| crystal | space group | case | theory | remark | highest Γ-point phonon frequency [cm-1] | observed |
|---|---|---|---|---|---|---|
| rock-salt HfC | Fm-3m | +1.5% shear strain between [001] and [110] | GGA-PBE | without LO-TO splitting | 431 | - |
| TiTaC | P3m1 | - | PET-OMAD-S (machine-learned potential) | without LO-TO splitting | 649 | - |
| delta-TiH2 | Fm-3m | at 4 GPa | GGA-PBE | without LO-TO splitting | 1321 | - |
| KAsS2 | R-3m | - | GGA-PBEsol | without LO-TO splitting | 280 | - |
| rock-salt PbSe | Fm-3m | -2.4% biaxial strain in the (001) plane, other dimensions held | PET-MAD-S 1.6 (machine-learned potential) | without LO-TO splitting | 74 | unstrained PbSe (Fm-3m): zone-centre TO phonon = 5.4 meV (far-infrared reflection) |
| Fe2LaP2 | I4/mmm | - | GGA-PBEsol | without LO-TO splitting | 433 | - |
| rock-salt scandium(III) nitride | Fm-3m | biaxial ε_∥ = +1.5%, (001) plane | SevenNet-l3i5 (machine-learned potential) | without LO-TO splitting | 323 | ScN (Fm-3m): highest zone-centre phonon = 340.7 cm⁻¹ (film, spectroscopic ellipsometry) |
| TaWMo2 | F-43m | - | SevenNet-l3i5 (machine-learned potential) | without LO-TO splitting | 160 | - |
| TiAl3-type Pd3Tl | I4/mmm | - | PET-OMAD-S (machine-learned potential) | without LO-TO splitting | 189 | - |
| B20 cobalt monosilicide | P2_13 | at 3 gigapascals | GGA-PBEsol | without LO-TO splitting | 450 | CoSi (B20 cubic, P213) at ambient pressure: highest zone-centre phonon = 423.4 cm⁻¹ (single crystal, 40 K, inelastic neutron scattering) |
| Pd2CuAu | P3m1 | - | GGA-PBEsol | without LO-TO splitting | 238 | - |
| hexagonal close-packed titanium | - | +1.6% biaxial (0001) strain at constant perpendicular cell length | MEAM (force field) | without LO-TO splitting | 245 | - |